First-principles data

* NbAu4Zn3 [No. 123]: r2SCAN atomic volume 16.1 A^3/atom
* Hf2Zr3TiN6 [No. 12]: r2SCAN atomic volume 11.5 A^3/atom
* Y2Rh5InGe2 [No. 127]: r2SCAN atomic volume 17.2 A^3/atom
* CrSe2 [No. 164]: r²SCAN+rVV10 atomic volume 20.2 A^3/atom
* TiCoB [No. 189]: r2SCAN atomic volume 10.1 A^3/atom
* Cs2S2O3·H2O [C2/m]: r2SCAN atomic volume 18.4 A^3/atom
* PtAsS [P213]: r2SCAN atomic volume 17.9 A^3/atom
* Ti4CoZn [No. 123]: r2SCAN atomic volume 15.2 A^3/atom
* Ta2VRu3 [No. 65]: r2SCAN atomic volume 15.0 A^3/atom
* Y12Fe6Zn [Im-3]: r2SCAN atomic volume 24.7 A^3/atom
* Rh3Pd2Ga3 [No. 71]: r2SCAN atomic volume 14.0 A^3/atom
* TlAgTe2 [No. 129]: r²SCAN+rVV10 atomic volume 29.4 A^3/atom; vs experimental value: TlAgTe2 (I-4m2): volume 29.23 Å³/atom (diffraction)
* V2WMoC3 [No. 8]: r2SCAN atomic volume 10.6 A^3/atom
* BaSrSn2 [No. 38]: r2SCAN atomic volume 37.5 A^3/atom
* Sr2CeRhO6 [No. 14]: r2SCAN atomic volume 14.0 A^3/atom
* LaMn6GaGe5 [No. 38]: r2SCAN atomic volume 16.6 A^3/atom
* CaAgAuIn [No. 216]: r2SCAN atomic volume 21.3 A^3/atom
* MgSn2Br6 [C2/m]: r²SCAN+rVV10 atomic volume 29.4 A^3/atom
* C12H10N2S2 [No. 4]: r²SCAN+rVV10 atomic volume 10.8 A^3/atom
* Hf2VPt9 [No. 123]: r2SCAN atomic volume 15.7 A^3/atom
* CsO3 [P21/c]: r2SCAN atomic volume 20.4 A^3/atom
* (O2)PtF6 [No. 148]: r²SCAN+rVV10 atomic volume 13.4 A^3/atom; vs experimental value: (O2)PtF6 (Ia-3): volume 14.02 Å³/atom (diffraction)
* Ca5UN4 [No. 12]: r2SCAN atomic volume 19.1 A^3/atom
* Co3NbO8 [No. 1]: r²SCAN+U atomic volume 10.4 A^3/atom